Simulation summary

Q: What does PET-MAD-S 1.6 (machine-learned potential) give for HfN (hafnium mononitride) (#194)?
A: The volume per atom is 11 Å³ per atom.
Experimentally, HfN (Fm-3m) has a volume of 11.53 Å³/atom (diffraction).

Task: estimate the GGA-PBEsol result for alpha-quartz germania.
Answer: a 4.987 Å and unit cell dimension c 5.719 Å
Experiment gives it a = 4.987, c = 5.652 Å (alpha-quartz type, 300 K, diffraction).

Task: estimate the GGA-PBEsol result for a (010) surface slab of TiAl2 (thickness ≈ 12 Å, Ru substituted for the outermost Al).
Answer: D(E) averaged from about 0.2 eV below to about 0.2 eV above EF 0.794 states/eV per atom

Q: What does DFT-LDA give for FePtNi (#156)?
A: The D(E) averaged from about 0.2 eV below to about 0.2 eV above EF is 0.911 states/eV per atom, the Fermi-surface average of vF is 3.863 10⁵ m/s, the spin polarization near the Fermi level is -58.36 % and the highest spin magnetic moment among all atomic sites is 2.782 Bohr magnetons.

Q: What does GGA-PBEsol give for ScGaN2(11-20) (#156) (6.7 Å thick)?
A: The ionisation energy is 4.5 eV.

Q: What does GGA-PBE give for wurtzite tin carbide(11-20) (10.7 Å thick hydrogen-passivated film)?
A: The ionisation energy is 4.6 eV.

Task: estimate the HSE06@PBE result for KSbS2(001) (#15) (8.9 Å thick).
Answer: E_vac − E_CBM 3.0 eV

Q: What does MACE-MPA-0 (machine-learned potential) give for WMoN(110) (#109) (6.0 Å thick)?
A: The E_surf is 2.3 J/m^2.

Q: What does PET-OMat-S (machine-learned potential) give for In4GaP2As3 (#160) (remark: without LO-TO splitting)?
A: The highest Γ-point phonon frequency is 310 cm^-1.

Task: estimate the HSE result for HfZrS4(010) (#11) (3.8 Å thick).
Answer: ionisation energy 7.0 eV

Q: What does GGA-PBEsol give for VCoSb (#216)?
A: The a is 5.747 Å.
Measurements on it find a = 5.8 Å (half-Heusler).

Task: estimate the GGA-PBEsol result for Mg2ZnS3(11-20) (#164) (7.3 Å thick).
Answer: calculated lowest direct band-gap energy E_dir 1.596 eV

Q: What does PBE+D3(BJ) give for a sheet of GeSSe (P3m1) (1 layer) (remark: doubtful)?
A: The ionisation energy is 5.9 eV.

Task: estimate the GGA-PBEsol result for a neutral Sn vacancy in alpha-Sn (Fd-3m) (32-atom cell).
Answer: D(E) averaged from about 0.4 eV below to about 0.4 eV above EF 0.337 states/eV per atom

Task: estimate the MACE-MPA-0 (machine-learned potential) result for L12 TiPd3 (Pm-3m).
Answer: ΔEf -0.6 eV per atom
Experimentally, TiPd3 (P63/mmc) has a formation enthalpy of -260 kJ/mol (powder, direct synthesis calorimetry).

Q: What does r²SCAN give for a fluorine substitutional on oxygen (next to 2 Hf) in PbSrHfTiO6 (#25) (x_F = 8.33%)?
A: The calculated largest eigenvalue gap in the neighborhood of the Fermi level is 3.292 eV and the calculated energy gap between occupied and unoccupied states is 0.000 eV.

Task: estimate the rVV10 result for TaVP2 (Imm2) (remark: doubtful).
Answer: D(E) averaged from about 0.2 eV below to about 0.2 eV above EF 0.215 states/eV per atom

Q: What does r²SCAN+D4 give for a bromine substitutional on tellurium in BiSbSe2Te (#160) (site fraction 1/7)?
A: The calculated largest eigenvalue gap in the neighborhood of the Fermi level is 0.643 eV and the calculated energy gap between occupied and unoccupied states is 0.000 eV.
Measurements on undoped BiSbSe2Te (alloy, R-3m) find a band gap of 0.16 eV (300 K, onset of infrared transmittance).

Task: estimate the MACE-MPA-0+D3(BJ) (machine-learned potential) result for YTaO4 (yttrium tantalate) (#14).
Answer: ΔEf -3.5 eV per atom
When YTaO4 (M' monoclinic, P2/c) is measured, the formation enthalpy is -2067 kJ/mol (powder, 298 K, oxide melt solution calorimetry with literature oxide enthalpies).

Q: What does r²SCAN give for ZrSSe(110) (#74) (5.3 Å thick)?
A: The E_surf is 0.5 J/m^2.

Q: What does DFT-LDA give for zinc-blende gallium(III) nitride(110) (#216) (6.4 Å thick)?
A: The ionisation energy is 6.0 eV.
In the lab, GaN (P63mc) shows an ionisation energy of 7.5 eV (p-type; sum of electron affinity and band gap).

Q: What does HSE06@PBE give for GaAlN2(11-20) (#156) (6.3 Å thick)?
A: The ionisation energy is 6.7 eV.

Q: What does GGA-PBEsol give for the (010) surface of HfMoAs4 (Cm) (8.4 Å film)?
A: The E_surf is 1.7 J/m^2.

Q: What does r²SCAN+rVV10 give for a two-dimensional structure of Sb2SSeTe (#160) (2-layer) (remark: doubtful)?
A: The ionisation energy is 5.7 eV.

Task: estimate the GGA-PBE result for Cs2LiVS4 (#70).
Answer: calculated lowest direct band-gap energy E_dir 1.577 eV

Q: What does GGA-PBE give for Co2PtAl (#47)?
A: The D(E) averaged from about 0.2 eV below to about 0.2 eV above EF is 1.173 states/eV per atom, the Fermi-surface average of vF is 2.306 10⁵ m/s, the spin polarization near the Fermi level is -66.23 % and the highest spin magnetic moment among all atomic sites is 1.200 Bohr magnetons.

Q: What does GGA-PBEsol give for pyrite-type palladium diselenide(001) (12.5 Å thick)?
A: The D(E) averaged from about 0.2 eV below to about 0.2 eV above EF is 0.463 states/eV per atom.

Task: estimate the HSE06@PBE result for low quartz (silicon dioxide).
Answer: calculated lowest direct band-gap energy E_dir 7.987 eV
Experiment gives SiO2 (P42/mnm) an optical gap of 8.75 eV (single crystal, 290 K, optical absorption threshold).

Task: estimate the GGA-PBE result for NbReSi4(100) (#12) (15.9 Å thick).
Answer: electron work function 5.1 eV

Q: What does DFT-LDA give for ZrGeTe(100) (#129) (3.9 Å thick)?
A: The electron work function is 4.7 eV.

Q: What does DFT-LDA give for Sn3S5Se (#8) (remark: doubtful: it includes the strain energy of another functional's geometry)?
A: The ΔEf is -0.5 eV per atom.

Q: What does PET-OMat-S (machine-learned potential) give for MoWSi4 (#65)?
A: The bulk modulus B0 is 209 GPa.